Computed values

Crystal & Symmetry & System & Method & Result \\
\hline
monoclinic LiNO2·H2O & P21/c, no. 14 & - & G0W0@r²SCAN & calculated G₀W₀ quasiparticle band gap 7.47 eV \\
monoclinic NaSbI4 & C2/m, no. 12 & - & r²SCAN+rVV10 & average volume per atom 38.7 A^3/atom \\
monoclinic AlHF2 & C2/c, no. 15 & - & r²SCAN+rVV10 & shear modulus 59 GPa; Young's modulus E 125 GPa \\
hexagonal perovskite Ba3MgSb2O9 & - & - & r²SCAN & net magnetic moment μ 0.00 μ_B/atom \\
tetragonal CuIn3P2Te2 & P-4m2, no. 115 & - & the study of doping limits (r²SCAN+rVV10, against HSE06's band edges) & n-type pinning energy below the CBM 0.10 eV; p-type dopability limit above the valence band edge 0.06 eV \\
orthorhombic TeSeO4 & Ima2, no. 46 & Ir-for-Te substitution (Ir_Te) & the study of a defect (r²SCAN, against HSE06's band edges) & defect formation energy for a midgap Fermi level, minimized over the allowed atomic chemical potentials 2.39 eV \\
orthorhombic ordered In0.25Ga0.75N & Pmn21, no. 31 & - & r²SCAN+rVV10 & bulk modulus B0 184 GPa \\
orthorhombic YSeCl & Pmmn, no. 59 & - & PBEsol ΔSCF, scaled to measurement & estimated energy of the first Ce³⁺ 4f–5d absorption band 3.27 eV \\